Computed values

We ran DFT (PBEsol) on a sheet of MgCaCl4 and found that its calculated direct band gap is 5.506 eV.
Measurements on unstrained GaP (F-43m) find a smallest direct gap of 2.89 eV. When zinc blende GaP (-1.2% biaxial strain in the (001) plane) is calculated with HSE06@PBE, the calculated direct band gap is 2.534 eV.
As measured, unstrained RbBr (rock salt, Fm-3m) has a band gap of 7.2 eV (mostly low-temperature values). We ran r2SCAN meta-GGA on RbBr in Fm-3m (on the lattice of KBr) and found that its calculated direct band gap is 5.283 eV.
We ran HSEsol on La₂FeZrS₆ (lanthanum iron zirconium sulfide) in Fm3̄m, #225 (on the lattice of La2FeTiS6) and found that its calculated direct band gap is 1.230 eV.
We ran DFT (PBEsol) on GeSiO₄ in C2, #5 (+1.5% biaxial strain in the (001) plane) and found that its calculated direct band gap is 3.875 eV.
When zircon-type ScPO₄ (+2% biaxial strain in the (001) plane) is calculated with WC, the calculated direct band gap is 4.578 eV.
When unstrained TiO2 (anatase, I41/amd) is measured, the smallest direct gap is 3.5 eV. We ran DFT (PBE) on TiO2 in P42/mnm (on the lattice of SnO2) and found that its calculated direct band gap is 1.500 eV.
When unstrained Te (P3121) is measured, the band gap is 0.33 eV (0 K). When trigonal Te in P3121 (+1% biaxial strain in the (0001) plane) is calculated with WC, the calculated direct band gap is 0.244 eV.
When Hf3N4 (cubic Th3P4 type, I-43d) is measured, the band gap is 1.8 eV (nearly direct; spectroscopy combined with theory, soft X-ray spectroscopy). When Hf₃N₄ (hafnium nitride) in I4̄3d, #220 is calculated with SCAN, the calculated direct band gap is 2.298 eV.
We ran HSE06 hybrid DFT on SnSiO₄ in Cmmm, #65 and found that its calculated direct band gap is 3.638 eV.
When MgCdSSe in Pmm2, #25 (+1% uniaxial strain along [010], other dimensions held) is calculated with DFT (PBE), the calculated direct band gap is 1.626 eV.
We ran r2SCAN meta-GGA on AlGaN2 in P4/mmm (+1% uniaxial strain along [110], other dimensions held) and found that its calculated direct band gap is 2.748 eV.
Experimentally, unstrained KI (rocksalt, Fm-3m) has a band gap of 6.0 eV. When CsCl-type KI (+2.4% biaxial strain in the (110) plane) is calculated with GW (G0W0@LDA), the calculated direct band gap is 5.468 eV.
In the lab, unstrained ZnTe (sphalerite, F-43m) shows a band gap of 2.2 eV. When ZnTe in F-43m (-2% biaxial strain in the (110) plane) is calculated with PBE0@PBE, the calculated direct band gap is 2.631 eV.
In experiments on GaN (P63mc), the band gap is 3.39 eV (bulk). We ran r2SCAN meta-GGA on NaCl-type GaN and found that its calculated direct band gap is 3.352 eV.
In the lab, unstrained AlSb (F-43m) shows a smallest direct gap of 2.2 eV. When AlSb in F-43m (-3% uniaxial strain along [111]) is calculated with HSE06@PBE, the calculated direct band gap is 1.830 eV.
We ran HSE06@PBE on GaAl2As3 in Imm2 (at 6 GPa) and found that its calculated direct band gap is 2.355 eV.
Measurements on InP (P63mc) find a band gap of 1.42 eV (nanostructure, 300 K, photoluminescence). When wurtzite InP in P6₃mc, #186 (+1% biaxial strain in the (0001) plane) is calculated with HSE03, the calculated direct band gap is 1.355 eV.
In experiments on unstrained ZnO (zinc blende, F-43m), the band gap is 3.27 eV. We ran WC on zinc blende ZnO (+3% uniaxial strain along [111]) and found that its calculated direct band gap is 0.541 eV.
Experiment gives unstrained SiO2 (P42/mnm) an optical gap of 8.75 eV (single crystal, 290 K, optical absorption threshold). When SiO₂ in Ima2, #46 (-1% biaxial strain in the (001) plane) is calculated with WC, the calculated direct band gap is 6.829 eV.
We ran HSE06@PBE on SnZnSSe in P6̄m2, #187 (at 4 GPa) and found that its calculated direct band gap is 0.996 eV.
When AlB7N8 in P-6m2 (at 2 GPa) is calculated with HSE06@PBE, the calculated direct band gap is 3.940 eV.
We ran r2SCAN+SOC on YBiSbO₄Br in I4/mmm, #139 (+1.5% biaxial strain in the (001) plane, other dimensions held) and found that its calculated direct band gap is 1.733 eV.
When LaPb2TaO6 in C2/m is calculated with LAK, the calculated direct band gap is 2.567 eV.
We ran DFT (PBEsol) on SrPbO₂ (strontium lead oxide) in Pma2, #28 (on the lattice of BaPbO2) and found that its calculated direct band gap is 1.603 eV.
We ran vdW-DF-cx on YIn₂GaO₆ (yttrium indium gallium oxide) in R3, #146 and found that its calculated direct band gap is 2.039 eV.
When Zn₂SSe in P4̄m2, #115 (-1.5% biaxial strain in the (100) plane) is calculated with WC, the calculated direct band gap is 1.502 eV.
We ran DFT (PBE) on K₂CuBiBr₆ (potassium copper bismuth bromide) in Fm3̄m, #225 (at 2 GPa) and found that its calculated direct band gap is 1.623 eV.
We ran DFT (PBEsol) on MgAl₂S₂Se₂ in C2, #5 and found that its calculated direct band gap is 2.903 eV.
When Ge₃SiO₈ in Cmmm, #65 (+1.5% biaxial strain in the (100) plane) is calculated with PBE0@PBE, the calculated direct band gap is 4.061 eV.
We ran HSE06 hybrid DFT on Al2NP in R3m (+2.4% biaxial strain in the (0001) plane) and found that its calculated direct band gap is 0.363 eV.
When rock-salt BaTe in Fm-3m (-1.2% uniaxial strain along [001]) is calculated with GW (G0W0@PBE), the calculated direct band gap is 2.996 eV.